Calculated properties

[PET-MAD-S 1.6 (machine-learned potential)] SrGa6 [P4/mmm]: atomic volume = 21 Å^3/atom
[PBEsol] PdCoO2 delafossite, pressurized to 2.5 GPa: calculated energy band gap = 0.0 eV [observed: PdCoO2 (delafossite, R-3m) at ambient pressure: band gap = 0 eV (metallic, no gap)]